orthorhombic Ba₆Zn₂GaIn₃ (Immm, No. 71); HSE06 hybrid DFT; enthalpy of formation: -0.32 eV per atom
tetragonal CuGa₂Te₄ (I4̄2m, No. 121), input cell in Fmm2, No. 42; DFT (PBEsol); enthalpy of formation: -0.20 eV per atom
rhombohedral Au₃Ga (R3, No. 146); r2SCAN meta-GGA (remark: doubtful: it includes the strain energy of another functional's geometry); enthalpy of formation: -0.07 eV per atom
monoclinic K₃MgZn₂P₃O₁₂ (C2, No. 5); DFT (PBEsol); enthalpy of formation: -2.31 eV per atom
orthorhombic HMgOF (Pmn2₁, No. 31); RPA@r2SCAN; enthalpy of formation: -2.62 eV per atom
SnMo3Se3Te5 (P3m1); rev-vdW-DF2; enthalpy of formation: -0.30 eV per atom
hexagonal NbRuGe (P6̄m2, No. 187); revTPSS; enthalpy of formation: -0.49 eV per atom
trigonal Cu₂SnS₃ (P3̄m1, No. 164); DFT (PBEsol); enthalpy of formation: -0.23 eV per atom [lab value: Cu2SnS3 (Cc): formation enthalpy = -263.8 kJ/mol (powder, measured enthalpy of 2CuS + SnS reaction)]
Co2PtPdSi2 (P-4m2); rSCAN; enthalpy of formation: -0.39 eV per atom
orthorhombic Sn₄Se₃Te (Cmmm, No. 65); mBEEF; enthalpy of formation: -0.28 eV per atom
CrZr2NbN4 (I-4m2); PET-OMat-S (machine-learned potential); enthalpy of formation: -1.21 eV per atom
hexagonal Nb₄GaC₂As (P6̄m2, No. 187); r2SCAN meta-GGA; enthalpy of formation: -0.70 eV per atom
orthorhombic Pb₂Sn₂S₃Te (Pmm2, No. 25); BEEF-vdW; enthalpy of formation: -0.48 eV per atom
cubic Ir₃Ge (Pm3̄m, No. 221); HSE06 hybrid DFT; enthalpy of formation: -0.04 eV per atom
monoclinic Tl₄HClBr₂ (P2/m, No. 10); r2SCAN-L; enthalpy of formation: -0.70 eV per atom
tetragonal HfNbO₄ (I4̄m2, No. 119); DFT (PBEsol); enthalpy of formation: -3.02 eV per atom
trigonal K₂AgCoCl₆ (P3̄m1, No. 164); PET-OMat-S (machine-learned potential); enthalpy of formation: -1.29 eV per atom
pyrite-type MgSe₂; rev-vdW-DF2; enthalpy of formation: -0.89 eV per atom
orthorhombic Al₂STe₂ (Imm2, No. 44); mBEEF; enthalpy of formation: -0.78 eV per atom
tetragonal Zr₂Fe₂GeSb (I4̄2d, No. 122), FM; DFT-LDA (remark: doubtful: it includes the strain energy of another functional's geometry); enthalpy of formation: -0.39 eV per atom
tetragonal Ba₂Mg₂AsSbF₂ (P4mm, No. 99); PET-MAD-S 1.6 (machine-learned potential); enthalpy of formation: -2.29 eV per atom
tetragonal Hf₂Cu₂GaSiAs₂ (P4̄m2, No. 115); r2SCAN+SOC; enthalpy of formation: -0.55 eV per atom
monoclinic W₂GeSi₃ (Cm, No. 8); DFT-LDA (remark: doubtful: it includes the strain energy of another functional's geometry); enthalpy of formation: -0.31 eV per atom
trigonal Zr₂TiS₆ (P3̄1m, No. 162), ordered, space group P3̄1m, 33% unlike pairs; r2SCAN+rVV10; enthalpy of formation: -1.75 eV per atom